Computed values

zinc-blende CdS (F4̄3m) | AM05 | bulk modulus: 58 GPa [observed: CdS (wurtzite, P63mc): bulk modulus = 62.7 GPa]
rock-salt TaC (Fm-3m) | PBEsol | intrinsic resistivity at 300 K: 15.0 μΩ cm [observed: resistivity = 30 μΩ cm (fcc, pyrolytic deposit)]
w-BN, +1% biaxial strain in the (10-10) plane | non-SCC DFTB (tight binding) | lowest zone-center optical phonon frequency (negative if imaginary): 454.2 1/cm
inverse perovskite Sc₃InC | PBEsol | Poisson's ratio νH in the Hill approximation: 0.174 | longitudinal sound velocity vl (polycrystalline): 6.845 km/s | shear sound speed (polycrystalline): 4.299 km/s | elastic Debye temperature θD: 534.8 K
beta-Lu₂Si₂O₇ | HSE06@PBE | calculated lowest direct band-gap energy E_dir: 6.636 eV [observed: optical gap = 7.15 eV (10 K, exciton peak in synchrotron VUV luminescence excitation)]
ZnSe, -1% uniaxial strain along [001] | WC | average electron effective mass: 0.09 m_e [observed: unstrained ZnSe (F-43m): electron mass = 0.145 m_e (single crystal, polaron mass, cyclotron resonance)]
Ruddlesden-Popper Ba₂SnO₄, +0.8% uniaxial strain along [001] | rigid-ion Morse (force field) | ΔE vs. the undeformed cell: 0.502 meV/atom | applied uniaxial stress (σ > 0 for tension): 1.218 GPa
Al, at 3 GPa | r2SCAN | intrinsic resistivity at 300 K: 1.9 μΩ cm [observed: Al (fcc, Fm-3m) at ambient pressure: resistivity = 2.67 μΩ cm (293 K)]
trigonal Pt₂Cu₃ (P3̄m1) | PET-OMAD-S (machine-learned potential) (remark: without LO-TO splitting) | highest phonon wavenumber at q = 0 (without LO–TO splitting): 259 1/cm
trigonal Ta₃VC₂ (P3m1) | PBEsol | DOS within ~0.2 eV of EF: 0.334 states/eV per atom | Voigt–Reuss–Hill shear modulus: 139.4 GPa | Young's modulus E in the Hill approximation: 354.8 GPa | second-order elastic constant C11: 486.4 GPa | second-order elastic constant C12: 153.6 GPa | second-order elastic constant C13: 140.9 GPa
rock-salt BaTe (Fm-3m), -0.75% uniaxial strain along [110] | PBE+D3(BJ) | hole effective mass (harmonic mean over directions): 0.385 m_e | ΔE vs. the undeformed cell: 0.264 meV/atom | applied uniaxial stress (σ > 0 for tension): -0.254 GPa
δ-Al₃Ni₂ (P3̄m1) | PBEsol | calculated E_gap: 0.00 eV
cubic ordered ZnTe₀.₂₅Se₀.₇₅ (P4̄3m) | PBEsol (remark: doubtful) | static k value: 10.9
monoclinic Mg₆BiAs₃ (Cm) | LDA | enthalpy of formation: -0.52 eV/atom
tetragonal Sc₂AlN₃ (I4/mmm), +1.5% uniaxial strain along [001] | PBE0 | calculated E_gap: 2.07 eV
Ni3Sn2S2 (R-3m), on the lattice of Rh3Sn2S2 | PW91 | calculated E_gap: 0.00 eV [observed: unstrained Ni3Sn2S2 (R-3m): band gap = 0 eV (metallic, no gap)]
cubic RuAl (P2₁3) | LDA | DOS within ~0.2 eV of EF: 0.758 states/eV per atom
2H-SiC (P6₃mc), +1.6% biaxial strain in the (11-20) plane | PBEsol | longitudinal sound velocity vl (polycrystalline): 11.85 km/s | shear sound speed (polycrystalline): 7.579 km/s | elastic Debye temperature θD: 1128 K [observed: unstrained SiC (3C, F-43m): Debye temperature = 1200 K (quoted as acoustic-phonon Debye temperature, approximate); unstrained SiC (phase not stated): longitudinal speed of sound = 12200 m/s (ceramic, density 3.1 g/cm3, acoustic microscopy pulse echo), transverse speed of sound = 7.57 km/s (typical polycrystalline ceramic, density 3.16 g/cm3)]
rock-salt LiBr (Fm-3m) | PBEsol (remark: without LO-TO splitting) | highest phonon wavenumber at q = 0 (without LO–TO splitting): 181 1/cm [observed: LiBr (Fm-3m): highest zone-centre phonon = 170 cm⁻¹ (film, far-infrared transmission)]
inverse perovskite Sc₃InN | PBEsol | bulk modulus: 115 GPa
RhAgCu2 (P4/mmm), on the lattice of NiAgCu2 | PBEsol | mean nearest-neighbor separation: 2.584 Å | average of the 12 shortest interatomic distances from the Rh site: 2.598 Å
rock-salt SrS (Fm-3m) | PBEsol | cell volume per atom: 26.7 A^3/atom [observed: volume = 27.27 Å³/atom (diffraction)]
tetragonal YNi₂B₂C (I4/mmm), -3% biaxial strain in the (001) plane, other dimensions held | r2SCAN | ρλ along the c-axis: 9.379 10⁻¹⁶ Ω m² | ΔE vs. the undeformed cell: 29.56 meV/atom | average in-plane stress (tensile positive): -15.98 GPa
trigonal ordered Ta₀.₅Nb₀.₅C (P3̄m1) | LDA (remark: without LO-TO splitting) | highest phonon wavenumber at q = 0 (without LO–TO splitting): 634 1/cm
HfSiC2 (P-4m2), +1.5% biaxial strain in the (001) plane, other dimensions held | vdW-DF-C09 | ΔE vs. the undeformed cell: 6.976 meV/atom | average in-plane stress (tensile positive): 5.418 GPa
tetragonal ScAu₂ (I4/mmm) | r2SCAN | DOS within ~0.2 eV of EF: 0.325 states/eV per atom | average Fermi velocity: 6.196 10⁵ m/s
trigonal InBPSb (P3m1) | RPBE | enthalpy of formation: 0.14 eV/atom
cubic Li₂O (Fm3̄m), +1.2% biaxial strain in the (111) plane | PET-OMat-S (machine-learned potential) | ΔE vs. the undeformed cell: 1.328 meV/atom | average in-plane stress (tensile positive): 2.090 GPa
tetragonal Na₂BeO₂ (I4/mmm) | PBE (remark: doubtful: it includes the strain energy of another functional's geometry) | enthalpy of formation: -1.80 eV/atom
VNbCP (R3m) | MACE-MPA-0 (machine-learned potential) | bulk modulus: 184 GPa
tetragonal LaNi₂B₂C (I4/mmm) | PBEsol | cell volume per atom: 11.4 A^3/atom
BeTe (F-43m), +0.5% uniaxial strain along [111] | TASK | hole effective mass (harmonic mean over directions): 0.286 m_e